Simulation summary

NaLiHgF6 (#149) by DFT (r2SCAN) → wavenumber of the lowest-lying optical phonon at the Brillouin zone centre (negative if imaginary) -118.5 cm-1
SrAg2Al2 (#139) by DFT-PBEsol → bulk modulus 63 GPa
Mg2Si2PSbAs2 (#5) by vdW-DF3-opt1 → volume 24.1 A^3/atom
MgHgZn2Se4 (#115), (001)-plane biaxial strain: -4.5% by DFT-PBEsol → wavenumber of the lowest-lying optical phonon at the Brillouin zone centre (negative if imaginary) 22.03 cm-1
Mg4SSe2Te (#115), +0.8% [110] uniaxial strain by DFT (r2SCAN) → volume 27.0 A^3/atom
ordered Mg0.6Zn0.4Se (#12) by MACE-MPA-0 (machine-learned potential) → wavenumber of the lowest-lying optical phonon at the Brillouin zone centre (negative if imaginary) 32.20 cm-1
MgLa2TiO6 (#148) by B3LYP → wavenumber of the lowest-lying optical phonon at the Brillouin zone centre (negative if imaginary) -29.14 cm-1
ordered Sn0.5Ge0.5Pb3 (#156) by DFT (r2SCAN) → crystallographic density D_x 7.727 g/cm³, mean NN distance 2.884 angstrom, a 4.762 angstrom, c lattice constant 15.70 angstrom, avg. NN distance at the Pb site (4 neighbors) 2.947 angstrom
ordered W0.75Mo0.25N (#187) by PET-OMAD-S (machine-learned potential) → Hill-averaged shear modulus G_H 115.5 GPa, isotropic Young's modulus in the Voigt–Reuss–Hill (VRH) scheme 312.4 GPa, elastic stiffness constant C11 527.7 GPa, elastic stiffness constant C12 220.4 GPa, elastic stiffness constant C13 281.5 GPa, elastic stiffness constant C33 575.6 GPa
CsHF (#12) by hybrid DFT (HSE06) → calculated bandgap energy 7.31 eV
FrK2TaO4 (#121) by hybrid DFT (HSE06) → formation energy per atom -2.27 eV/atom
HfZrTiSe6 (#149), under 2 GPa pressure by BEEF-vdW → volume 23.9 A^3/atom
ordered GaP0.5Sb0.5 (#160) by revTPSS → volume 24.4 A^3/atom
L10 AuCu (P4/mmm) by PET-OMAD-S (machine-learned potential) → volume 14.2 A^3/atom; vs expt.: volume 14.39 Å³/atom (diffraction)
orthorhombic zinc germanium nitride (#33), (001)-plane biaxial strain: +1.5% by DFT (r2SCAN) → maximum first-shell Ge–neighbour separation r_max 1.881 angstrom, relative change in the (001) interplanar spacing -0.727 %
SrCaSn2O6 (#44) by DFT-PBEsol (remark: without LO-TO splitting) → maximum zone-center phonon frequency (no LO-TO splitting) 723 cm-1